Calculations on Cs<sub>2</sub>Pt<sub>3</sub>Se<sub>4</sub> (Fmmm, no. 69) with DFT-r2SCAN yield a r2SCAN-calculated ε<sub>inf</sub> of 6.31.

Calculations on DyPtIn (P-62m, no. 189) with DFT-PBE yield an average volume per atom of 22.0 A^3/atom. Experimentally, DyPtIn (P-62m) has a volume of 21.29 Å³/atom (diffraction).

With r2SCAN+U+rVV10, we obtain for K3Cr4F12 (R-3) a heat of formation of -2.92 eV per atom.

With DFT-HSE06, we obtain for Ba<sub>2</sub>PH (R-3m, no. 166) a theoretical energy gap of 1.94 eV.

Calculations on Na<sub>4</sub>Sr<sub>2</sub>O(PO<sub>4</sub>)<sub>2</sub> (I4/m, no. 87) with DFT-r2SCAN yield a net magnetization of 0.00 μB per atom.

Calculations on orthorhombic TmFeO<sub>3</sub> with DFT-r2SCAN (remark: 4f moments left out) yield a net magnetization of 0.00 μB per atom.

With DFT-PBE, we obtain for MnFe<sub>2</sub>Co<sub>2</sub> (Cmcm, no. 63) a ρ<sub>calc</sub> of 8.77 g/cm^3, a signed distance to the hull of all other phases (positive above) of 74 meV per atom, a cohesive energy of the solid of 4.73 eV per atom and a Fermi-level density of states of 0.89 per eV per atom.

With r2SCAN+rVV10, we obtain for AuTeBr<sub>7</sub> (P-1, no. 2) an average volume per atom of 32.3 A^3/atom.

With DFT-r2SCAN, we obtain for Tl<sub>2</sub>Ca<sub>2</sub>O<sub>5</sub> (Cmcm, no. 63) an incompressibility of 120 GPa.

With DFT-r2SCAN, we obtain for Mn<sub>2</sub>O(SO<sub>4</sub>) (I4<sub>1</sub>/amd, no. 141) a net magnetization of 0.00 μB per atom.

With DFT-PBE, we obtain for SrCdSn (P-62m, no. 189) an average volume per atom of 29.9 A^3/atom.

Calculations on NaAu<sub>2</sub>P<sub>3</sub> (C2/c, no. 15) with r2SCAN+rVV10 yield an incompressibility of 64 GPa.

With a learned potential, we obtain for La<sub>2</sub>BiH<sub>3</sub> (P-3m1, no. 164) an energy difference E(lowest other structure found) − E(crystal) with both relaxed by an ML potential instead of DFT of -30 meV per atom.

Calculations on EuB<sub>2</sub>O<sub>3</sub>F<sub>2</sub> (P-3, no. 147) with DFT-r2SCAN yield a ρ<sub>calc</sub> of 4.89 g/cm^3, a signed distance to the hull of all other phases (positive above) of 81 meV per atom and a cohesive energy of the solid of 6.19 eV per atom.

With DFT-PBE, we obtain for PbS (P21/m) a ρ<sub>calc</sub> of 3.77 g/cm^3, a signed distance to the hull of all other phases (positive above) of 133 meV per atom and a cohesive energy of the solid of 3.42 eV per atom. In the lab, PbS (Fm-3m) shows a density of 7.5 g/cm³ (300 K) and a cohesive energy of 570 kJ/mol (heats of formation).

With r2SCAN with independent particles and HSE06's gap, we obtain for Sr<sub>2</sub>WO<sub>4</sub>F<sub>2</sub> (P-1, no. 2) (gap: HSE06, wavelength: 589, thickness: 500) an IPA optical dielectric constant of 3.07.

Calculations on Gd<sub>2</sub>O<sub>2</sub>Se (I4/mmm, no. 139) with DFT-r2SCAN yield an average volume per atom of 18.2 A^3/atom. Measurements on Gd2O2Se (P-3m1) find a volume of 17.81 Å³/atom (diffraction).

With DFT-r2SCAN, we obtain for MgCoGa<sub>2</sub> (Pnma, no. 62) a heat of formation of -0.22 eV per atom.

With DFT-HSE06, we obtain for Ca<sub>2</sub>CuO<sub>3</sub> (Immm, no. 71) a maximum atomic magnetic moment μ<sub>max</sub> of 0.64 μB and a magnetization of 0.00 T. Measurements on Ca2CuO3 (Immm) find an ordered moment of 0.09 μB (quasi one-dimensional corner-sharing Cu-O chain structure, single crystal, for Cu, zero-field muon spin relaxation).

Calculations on Cs2ScInF6 (#225) with DFT-r2SCAN yield a ρ<sub>calc</sub> of 4.43 g/cm^3, a signed distance to the hull of all other phases (positive above) of 24 meV per atom and a cohesive energy of the solid of 4.60 eV per atom.

Calculations on Be<sub>2</sub>NF (I-42d, no. 122) with DFT-r2SCAN yield a net magnetization of 0.00 μB per atom.

Calculations on Na<sub>2</sub>CuAlAs<sub>2</sub> (Ibam, no. 72) with DFT-r2SCAN yield a ρ<sub>calc</sub> of 4.07 g/cm^3, a signed distance to the hull of all other phases (positive above) of -19 meV per atom and a cohesive energy of the solid of 3.12 eV per atom.

Calculations on Cs2TlBiF6 (P-3m1) with DFT-HSE06 yield a theoretical smallest direct gap of 5.01 eV.

Calculations on AgCu<sub>2</sub>I<sub>3</sub> (Cmme, no. 67) with r2SCAN+rVV10 yield a net magnetization of 0.00 μB per atom.

Calculations on hexagonal Y2O2S (P-3m1) with GW (G₀W₀@r2SCAN) yield a theoretical energy gap of 4.85 eV. Experimentally, it has a band gap of 4.8 eV.

With r2SCAN+rVV10, we obtain for LiBeBN<sub>2</sub> (Cmme, no. 67) a ρ<sub>calc</sub> of 1.85 g/cm^3, a signed distance to the hull of all other phases (positive above) of 93 meV per atom and a cohesive energy of the solid of 5.38 eV per atom.

With DFT-r2SCAN, we obtain for MnGaAs<sub>2</sub> (I-42d, no. 122) a heat of formation of -0.27 eV per atom.

With r2SCAN+rVV10, we obtain for KSbTeSe (Pm, no. 6) an average volume per atom of 33.3 A^3/atom.

Calculations on MnAu2 (I4/mmm) with DFT-r2SCAN yield a G of 33 GPa and a modulus of elasticity of 92 GPa.

With r2SCAN+U, we obtain for MnScO<sub>3</sub> (R3, no. 146) an average volume per atom of 10.9 A^3/atom.

Calculations on Fe<sub>3</sub>Co<sub>3</sub>Si<sub>2</sub> (Pn-3m, no. 224) with r2SCAN+rVV10 yield a net magnetization of 1.38 μB per atom. In experiments on Fe1.5Co1.5Si (alloy, Fm-3m), the saturation moment per atom is 1.405 μB (1.8 K, SQUID magnetometry).

Calculations on MnOs(CN)<sub>2</sub> (R-3m, no. 166) with DFT-r2SCAN yield an average volume per atom of 11.3 A^3/atom.